First-principles data

## LaYIrPd (space group F4̄3m, No. 216)
SCAN results
V/N: 22 Å^3/atom

## Cd2GaAl (space group C2/m)
r²SCAN results
remark: without LO-TO splitting
highest Γ-point phonon frequency: 195 cm^-1

## Sb3AlAs4 (space group P3m1), on the lattice of In3AlAs4
PBEsol results
nearest-neighbor distance averaged over all atoms: 2.628 Å
mean distance between the antimony site and the 4 closest atoms: 2.709 Å

## WO₂ (tungsten dioxide) (space group Fm3̄m, No. 225), -1% (001) biaxial strain
PET-MAD-S 1.6 (machine-learned potential) results
V/N: 9 Å^3/atom
expt.: unstrained WO2 (P21/c): volume = 11.09 Å³/atom (diffraction)

## Zn₄Pb₂Se₄TeS (space group Cm, No. 8)
PBEsol results
V/N: 27 Å^3/atom

## ordered Rb₂Se₀.₅Te₀.₅ (space group R3̄m, No. 166)
PBEsol results
V/N: 46 Å^3/atom

## In₂Ga₂PNAs₂ (space group Pm, No. 6)
r²SCAN results
V/N: 21 Å^3/atom

## Ni₃AuSn₂ (space group P3̄m1, No. 164)
PBEsol results
B_0: 158 GPa

## Sc₂Te (space group I4/mmm, No. 139)
PBEsol results
lowest optical phonon frequency at Γ (imaginary shown as negative): 87.42 cm^-1

## Sr₂MgAg (space group P4mm, No. 99)
r²SCAN results
in-plane ρλ product: 23.47 10⁻¹⁶ Ω m²
ρ × λ parallel to the c axis: 18.81 10⁻¹⁶ Ω m²

## CaFeCoP₂ (space group I4̄m2, No. 119), cell parameters taken from BaFeCoP₂
r²SCAN results
remark: without LO-TO splitting
highest Γ-point phonon frequency: 379 cm^-1

## MoHf2C3 (space group P3m1)
OFR2 results
DOS within ~0.2 eV of E_F: 0.633 states/eV per atom

## FrYTe2 (space group P63/mmc)
HSE06 results
average electron effective mass: 0.46 m_0

## SrGeTeO₆ (space group P312, No. 149)
HSE06 results
theoretical bandgap: 5.1 eV

## NbRuRhCu (space group Pmmm, No. 47)
TM results
ΔE_f: -0.2 eV per atom

## SnTiSi₂O₇ (space group C2, No. 5)
PBEsol results
polycrystalline shear wave velocity: 4.009 km/s
Θ_D (elastic): 584.6 K

## BaYPd₂Ga₂ (space group P3̄m1, No. 164)
r²SCAN results
lattice constant a: 4.519 Å
lattice constant c: 7.969 Å
mass per unit volume: 6.816 g/cm3
nearest-neighbor distance averaged over all atoms: 2.836 Å

## NbVRuC (space group P6̄m2, No. 187)
PET-OMAD-S (machine-learned potential) results
lowest optical phonon frequency at Γ (imaginary shown as negative): 47.64 cm^-1

## ordered Ti₂Se₀.₅S₀.₅ (space group P6̄m2, No. 187)
LDA results
remark: doubtful: the average over energy may be far from the value at the Fermi level itself, and can even change the other way
DOS within ~0.2 eV of E_F: 0.668 states/eV per atom

## Al₅N₂P₂As (space group Imm2, No. 44)
r²SCAN results
remark: without LO-TO splitting
highest Γ-point phonon frequency: 596 cm^-1

## HfV₅ (space group P3̄m1, No. 164)
PBEsol results
V/N: 14 Å^3/atom

## Al2SeSCl2 (space group P-1)
PET-OMAD-S+D3(BJ) (machine-learned potential) results
remark: doubtful: it relaxed to a cell whose proportions differ from the given one's by over 8%; without LO-TO splitting
highest Γ-point phonon frequency: 546 cm^-1

## InAlGa2P2Bi2 (space group Amm2)
GAM results
V/N: 29 Å^3/atom

## SnSi₆C (space group P4̄2m, No. 111), -2.4% (001) biaxial strain
BLYP results
V/N: 19 Å^3/atom

## TaIrSi (space group F4̄3m, No. 216)
PET-OMAD-S (machine-learned potential) results
remark: without LO-TO splitting
highest Γ-point phonon frequency: 278 cm^-1

## GaBP₂ (space group P4̄m2, No. 115), uniaxially strained by -1% along [001]
r²SCAN results
lattice constant a: 3.497 Å
lattice constant c: 5.092 Å
mass per unit volume: 3.799 g/cm3
nearest-neighbor distance averaged over all atoms: 2.110 Å
minimum first-shell coordination distance d_min of Ga: 2.286 Å
longest Ga–X distance (X = first-shell neighbor): 2.286 Å

## Au₂Al₂SeS₃ (space group Pm, No. 6)
rVV10 results
theoretical bandgap: 1.4 eV

## Cs2SiCl5I (space group I4mm)
r²SCAN results
static k value: 6

## RbKInF₅ (space group Pmmm, No. 47)
r2SCAN+D3(BJ)-ATM results
average electron effective mass: 0.62 m_0

## CaMg₂Sb₂ (space group P3̄m1, No. 164), uniaxially strained by +0.5% along [112̄0]
HSE06 results
theoretical bandgap: 1.3 eV

## dolomite-type BaB₂TiO₆ (space group R3̄, No. 148)
HSE06 results
theoretical E_g (direct): 4.357 eV

## Si2Te (space group Cmcm), at 4 GPa
rVV10 results
theoretical bandgap: 0.0 eV